ZrHfO$_3$Se (space group Pmm2, orthorhombic) by DFT (r2SCAN) => calculated electronic band gap 1.45 eV
Sn$_3$ZrC$_4$ (space group P-43m, cubic), +1.5% strain along the [001] axis, no transverse cell relaxation by RPBE => average electron effective mass 0.39 mₑ
Cu$_6$Ca$_2$P$_5$ (space group I4/mmm, tetragonal) by DFT (PBE) => cell length a 4.015 Å, cell parameter along the c axis 24.64 Å, crystal density 5.153 g/cm3, average nearest-neighbor distance 2.448 Å, shortest Ca–neighbor distance in the first coordination shell 3.035 Å, d$_{max}$ from Ca to its first coordination shell 3.195 Å; vs expt.: a = 4.017, c = 24.663 Å (tetragonal, single and double Cu-P layers, 300 K, powder XRD)
L1₀-ordered AgAu, under uniaxial strain of +3% in the [100] direction by EAM (force field) => lowest optical phonon frequency at Γ (imaginary shown as negative) 101.0 cm-1
BiMg (space group P-6m2, hexagonal), +1% biaxial strain parallel to (0001) by PET-OMAD-S (machine-learned potential) (remark: without LO-TO splitting) => highest optical phonon frequency at Γ 206 cm-1
HfGeO$_4$ (space group P-42$_1$m, tetragonal) by DFT (PBEsol) => cell length a 4.614 Å, cell parameter along the c axis 6.130 Å, crystal density 8.018 g/cm3, average nearest-neighbor distance 1.934 Å
Nb$_2$Ta$_2$HfN$_5$ (space group Amm2, orthorhombic) by DFT (PBEsol) (remark: doubtful) => total energy with respect to the I4mm configuration with 40% unlike-atom pairs 9.393 meV atom⁻¹
B2 AlRh by DFT (r2SCAN) => average DOS within approximately ±0.2 eV of the Fermi level 0.240 states/eV per atom, avg. Fermi velocity v$_F$ 6.071 10⁵ m/s, G$_{Hill}$ 106.7 GPa, VRH-averaged elastic modulus E 275.1 GPa, c$_{11}$ 331.9 GPa, c$_{12}$ 159.8 GPa
VGaLiS$_4$ (space group Imma, orthorhombic) by DFT (PBEsol) => average DOS within approximately ±0.4 eV of the Fermi level 0.459 states/eV per atom, spin polarisation of the electronic states near the Fermi level 67.57 %, maximum site-projected spin moment 0.946 Bohr magnetons
ordered In$_{1.5}$Ga$_{0.5}$S$_3$ (space group R3, rhombohedral), -1.5% biaxial strain parallel to (0001) by DFT (r2SCAN) => hole eff. mass (directional harmonic avg.) 0.646 mₑ, strain energy E$_s$ 4.939 meV atom⁻¹, mean biaxial stress (tension positive) -2.557 GPa
GeSi$_4$C (space group P3m1, trigonal), +2% biaxial strain parallel to (0001) by DFT (PBEsol) => ε$_{zz}$ (z normal to the (0001) plane) -0.900 %
InCa (space group I4/mmm, tetragonal) by DFT (LDA) => V/N 26.1 A^3/atom
LiSe$_2$NbO$_7$ (space group Cmcm, orthorhombic) by DFT (r2SCAN) (remark: doubtful: it includes the strain energy of another functional's geometry) => formation energy per atom -1.67 eV atom⁻¹
ordered Cd$_{0.125}$Zn$_{0.875}$Te (space group R3m, rhombohedral), +2% (0001) biaxial strain, out-of-plane dimension fixed by DFT (PBE) => average nearest-neighbor distance 2.705 Å, shortest Te–neighbor distance in the first coordination shell 2.688 Å, d$_{max}$ from Te to its first coordination shell 2.869 Å
ordered Hf$_{0.8}$Zr$_{0.2}$N (space group I4/mmm, tetragonal) by DFT (r2SCAN) => cell length a 3.198 Å, cell parameter along the c axis 22.68 Å, crystal density 12.53 g/cm3, average nearest-neighbor distance 2.251 Å
rhombohedral Sb (space group R-3m, rhombohedral) by PET-OMAD-S (machine-learned potential) => V/N 29.8 A^3/atom; vs expt.: volume 30.20 Å³/atom (diffraction)
tetragonal RuSrO$_3$ (space group I4/mcm, tetragonal), -1% biaxial strain parallel to (001) by DFT (r2SCAN) => average DOS within approximately ±0.2 eV of the Fermi level 0.251 states/eV per atom, spin polarisation of the electronic states near the Fermi level -86.24 %, maximum site-projected spin moment 1.430 Bohr magnetons, strain energy E$_s$ 2.814 meV atom⁻¹, mean biaxial stress (tension positive) -3.315 GPa; vs expt.: unstrained RuSrO3 (Pnma): ordered moment 1.4 μB (for Ru, neutron powder diffraction)
NaZnAs (space group P4/nmm), +2.25% biaxial strain in the (001) plane, other dimensions held by DFT (PBE) => strain energy E$_s$ 6.128 meV atom⁻¹, mean biaxial stress (tension positive) 2.055 GPa
NbTa$_2$VO$_8$ (space group Cmmm, orthorhombic), -1% biaxial strain parallel to (010) by rSCAN => net magnetic moment μ 0.29 μ_B/atom
ilmenite TiFeO3 (space group R-3), +6.75% shear strain between [1-100] and [0001] by PET-OMat-S (machine-learned potential) => strain energy E$_s$ 5.609 meV atom⁻¹, τ$_{shear}$ 2.691 GPa
WMoSe2Te2 (space group Cm), +2.4% uniaxial strain along [010] by rev-vdW-DF2 => d$_{max}$ from Mo to its first coordination shell 2.740 Å, mean transverse strain ε$_{trans}$ -0.520 %
In$_2$NAs (space group P3m1, trigonal), in the In$_2$NP lattice by DFT (PBE) => calculated electronic band gap 0.00 eV
ReO3-type WO$_3$, -0.5% biaxial strain parallel to (001) by DFT (PBEsol) => strain energy E$_s$ 1.630 meV atom⁻¹, mean biaxial stress (tension positive) -3.515 GPa
Al3AsSb2 (space group Imm2), +1.6% biaxial strain in the (001) plane by DFT (LDA) => calculated minimum vertical band gap 1.046 eV